Simulation summary

We ran rigid-ion Morse (force field) on BaCaTi2O6 (space group I-42m) (remark: doubtful; without LO-TO splitting) and found that its ω_max(Γ) is 847 1/cm.
In the lab, Si0.75Ge0.25 (diamond-type random alloy, Fd-3m) shows a highest zone-centre phonon of 502 cm⁻¹ (film, 300 K, Raman scattering). When GeSi3 (space group P-4m2) is calculated with DFT (PBE) (remark: without LO-TO splitting), the ω_max(Γ) is 478 1/cm.
When tetragonal CuKTeN2 (space group P-4m2, no. 115) is calculated with PET-OMat-S (machine-learned potential) (remark: without LO-TO splitting), the ω_max(Γ) is 333 1/cm.
We ran DFT-LDA on hexagonal CrMoS4 (space group P-6m2, no. 187) (under biaxial strain of +2.4% in the (0001) plane, other dimensions fixed) (remark: without LO-TO splitting) and found that its ω_max(Γ) is 488 1/cm.
When orthorhombic GaAuSSe (space group I2_12_12_1, no. 24) is calculated with SevenNet-0 (machine-learned potential) (remark: doubtful: it relaxed to a cell whose proportions differ from the given one's by over 8%; without LO-TO splitting), the ω_max(Γ) is 283 1/cm.
Experimentally, KNbO3 (orthorhombic perovskite, Amm2) has a highest zone-centre phonon of 600 cm⁻¹ (ceramic, 300 K, Raman). When tetragonal potassium niobate is calculated with r2SCAN meta-GGA (remark: without LO-TO splitting), the ω_max(Γ) is 618 1/cm.
We ran MACE-MPA-0 (machine-learned potential) on tetragonal MgSrTe2 (space group P4/mmm, no. 123) (remark: without LO-TO splitting) and found that its ω_max(Γ) is 159 1/cm.
When trigonal ordered Hg0.375Zn0.625S (space group P3m1, no. 156) is calculated with MACE-MPA-0 (machine-learned potential) (remark: without LO-TO splitting), the ω_max(Γ) is 312 1/cm.
When Cd3SSeTe (space group P3m1) (+1.5% biaxial strain in the (0001) plane) is calculated with PET-OMat-S (machine-learned potential) (remark: without LO-TO splitting), the ω_max(Γ) is 250 1/cm.
When Ga3AlN4 (space group P-43m) is calculated with DFT (PBEsol) (remark: without LO-TO splitting), the ω_max(Γ) is 693 1/cm.
We ran DFT (PBEsol) on B2 AgMg (remark: without LO-TO splitting) and found that its ω_max(Γ) is 210 1/cm.
When Si (P63/mmc) is measured, the highest zone-centre phonon is 516 cm⁻¹ (4-layer polytype, powder, Raman at room temperature). We ran DFT (PBEsol) on hexagonal diamond silicon (remark: without LO-TO splitting) and found that its ω_max(Γ) is 504 1/cm.
We ran DFT (PBEsol) on Ca2TiSnO6 (space group P4/mmm) (remark: without LO-TO splitting) and found that its ω_max(Γ) is 845 1/cm.
Experimentally, InSb (F-43m) has a highest zone-centre phonon of 184.8 cm⁻¹. When zinc-blende InSb (space group F-43m) is calculated with PET-OMAD-S (machine-learned potential) (remark: without LO-TO splitting), the ω_max(Γ) is 175 1/cm.
When NbWO5 (space group I4mm) is calculated with MACE-MPA-0 (machine-learned potential) (remark: without LO-TO splitting), the ω_max(Γ) is 848 1/cm.
When trigonal ordered Ga0.5Al0.5Bi (space group P3m1, no. 156) (under uniaxial strain of -1.6% in the [0001] direction) is calculated with DFT (PBEsol) (remark: without LO-TO splitting), the ω_max(Γ) is 286 1/cm.